Computed values

compound & space group & case & theory & remark & result & experiment \\
\hline
GST225 (Ge$_{2}$Sb$_{2}$Te$_{5}$) & Cm, monoclinic & under uniaxial strain of +3% in the [001] direction, other dimensions fixed & DFT (PBE) & - & ⟨d$_{NN}$⟩ 2.849 angstrom; shortest bond length from Ge to its first coordination sphere 2.733 angstrom; longest Ge–neighbour distance in the first coordination sphere 3.520 angstrom & - \\
HfZrTi2Se8 & P3m1 & +2% biaxial strain in the (0001) plane & r²SCAN+D3(BJ) & doubtful: the gap is so narrow that the bands may be crossed or inverted & calculated bandgap energy 0.09 eV & - \\
FeNbSe$_{4}$ & P$\bar{6}$m2, hexagonal & under uniaxial strain of +1.5% in the [11$\bar{2}$0] direction, other dimensions fixed & DFT-LDA & - & net magnetic moment μ 0.24 μB per atom & - \\
SnGeSb$_{4}$S$_{8}$ & Cm, monoclinic & - & SevenNet-0 (machine-learned potential) & - & min. optical phonon freq. at Γ (imag. as negative) -147.2 cm⁻¹ & - \\
GaYN2 & P3m1 & - & r2SCAN meta-GGA & - & formation enthalpy -0.98 eV/atom & - \\
Hg$_{5}$S$_{3}$Te$_{2}$ & I$\bar{4}$m2, tetragonal & cell parameters taken from Cd$_{5}$S$_{3}$Te$_{2}$ & PBEsol+D3(BJ) & - & calculated bandgap energy 0.00 eV & - \\
NaCl-type yttrium monosulphide & - & under 2 GPa & DFT (PBE) & - & cell volume per atom 20.7 Å^3/atom & YS (Fm-3m) at ambient pressure: volume = 20.65 Å³/atom (diffraction) \\
Mg$_{3}$Pd$_{3}$As$_{4}$ & P$\bar{4}$3m, cubic & under uniaxial strain of +1.6% in the [111] direction, other dimensions fixed & DFT (PBE) & - & electronic DOS in a window of about ±0.2 eV centered on the Fermi energy 0.538 states/eV per atom & - \\
CaPbHf$_{2}$O$_{6}$ & P4/mmm, tetragonal & - & MACE-MPA-0 (machine-learned potential) & without LO-TO splitting & ω$_{max}$(Γ) 803 cm⁻¹ & - \\
Ti$_{2}$VSnSe$_{8}$ & P$\bar{3}$m1, trigonal & - & DFT-LDA & - & net magnetic moment μ 0.00 μB per atom & - \\
monoclinic BeHgZn2Te4 & C2 & ε_biax = +2.4% in the (001) plane, all other strains zero & SevenNet-0 (machine-learned potential) & - & strain energy 10.14 meV per atom; ⟨σ$_{∥}$⟩ (tension positive) 2.199 GPa & - \\
HfZrN & Cmmm, orthorhombic & biaxially strained by -2.4% in the (100) plane, cell otherwise fixed & DFT (PBEsol) & - & ⟨d$_{NN}$⟩ 2.197 angstrom; shortest bond length from N to its first coordination sphere 2.195 angstrom; longest N–neighbour distance in the first coordination sphere 2.204 angstrom & - \\
stannite-type CoCu$_2$SiS$_4$ & - & at 5 GPa & HSE06 hybrid DFT & - & largest single-site spin moment (m$_{max}$) 2.388 μB & - \\
Sb$_{2}$SeTe$_{2}$ & - & nanosheet, uniaxially strained by +1.5% along a shortest lattice vector, transverse dimensions unchanged & DFT (PBEsol) & doubtful & hole effective mass (harmonic mean over directions) 0.647 m_0 & - \\
Nb$_{4}$N & Pm$\bar{3}$m, cubic & - & DFT (PBEsol) & - & formation enthalpy -0.49 eV/atom & - \\
BaPb$_{3}$Al$_{2}$Nb$_{2}$O$_{12}$ & I4mm, tetragonal & - & DFT (PBEsol) & doubtful & average electron effective mass 0.41 m_0 & - \\